PBEsol gives hexagonal close-packed molybdenum a mean atomic volume of 15.6 A^3/atom. In the lab, Mo (Im-3m) shows a volume of 15.57 Å³/atom (diffraction).

HSE06@PBE predicts that rhombohedral CdZnSnGeO$_{6}$ in R3, #146 has a calculated E$_{gap}$ of 3.17 eV.

PBEsol gives tetragonal NaLaMoO$_{5}$ in P4/nmm, #129 a crystallographic density D$_{x}$ of 4.453 g/cm3, an average nearest-neighbour interatomic distance of 2.044 Å, a unit-cell parameter a of 5.694 Å, a cell length c of 7.769 Å and a ⟨d$_{NN}$⟩ (Na site, 4-fold coordination) of 2.851 Å.

PET-OMat-S (machine-learned potential) predicts that orthorhombic Pb$_{2}$ZrTiO$_{6}$ (PZT 50/50) in Amm2, #38 (-1% uniaxial strain along [010]) has a mean atomic volume of 14.4 A^3/atom.

r2SCAN gives cubic LiReO$_{4}$ (lithium perrhenate) in Fd$\bar{3}$m, #227 a reciprocal of the direction-averaged inverse hole effective mass of 2.611 m_0, a Hill-averaged shear modulus G$_{H}$ of 11.88 GPa, a modulus of elasticity (Hill average) of 32.51 GPa, a ν$_{H}$ of 0.368 and a speed of sound (longitudinal, polycrystalline) of 3.301 km s⁻¹.

PBEsol gives tetragonal Ta$_{2}$RuCu in P4mm, #99 (remark: without LO-TO splitting) a highest phonon wavenumber at q = 0 (without LO–TO splitting) of 215 1/cm.

r2SCAN gives rock-salt sodium fluoride a mean atomic volume of 12.0 A^3/atom. In experiments on it, the volume is 12.49 Å³/atom (341 K, diffraction).

PBE predicts that tetragonal K$_{2}$TaNbSe$_{6}$ in P4/mmm, #123 has a calculated E$_{gap}$ of 0.00 eV.

PBE predicts that monoclinic Al$_{12}$Sb$_{3}$PAs$_{8}$ in Cm, #8 (+0.5% biaxial strain in the (001) plane) has a first-shell P bond distance (max.) of 2.455 Å and a strain component in the direction normal to (001) of -0.387 %.

r2SCAN predicts that tetragonal Pb$_{3}$Ti$_{2}$SnO$_{9}$ in P4mm, #99 (+1.5% biaxial strain in the (001) plane) has a calculated E$_{gap}$ of 2.03 eV.

rigid-ion Morse (force field) gives α-LiAlO2 in R-3m (-1% biaxial strain in the (0001) plane) a strain energy of 2.661 meV/atom and a ⟨σ$_{∥}$⟩ (tension positive) of -5.460 GPa.

PET-OMAD-S (machine-learned potential) predicts that La2ReO5 in I4/m (-1.5% uniaxial strain along [110]) has a strain energy of 1.195 meV/atom and a σ (uniaxial, tension positive) of -1.580 GPa.